Q: What does HSE06 give for RhC6N6H3 (P-31m, #162) (-2.4% biaxial strain in the (0001) plane)?
A: The calculated bandgap is 7.1 eV.

Q: What does optB88-vdW give for face-centered cubic elemental tantalum?
A: The calculated bandgap is 0.0 eV.
As measured, Ta (Im-3m) has a band gap of 0 eV (a metal, no gap).

Task: estimate the PBE0 result for delafossite copper(I) gallium oxide (R-3m, #166).
Answer: calculated bandgap 3.1 eV
When CuGaO2 (R-3m) is measured, the band gap is 2.55 eV (powder, optical absorption).

Task: estimate the LDA result for Sn (elemental tin) (Cmcm, #63) (-1.5% biaxial strain in the (001) plane).
Answer: calculated bandgap 0.0 eV
As measured, unstrained Sn (Fd-3m) has a band gap of 0 eV (at an unstated temperature).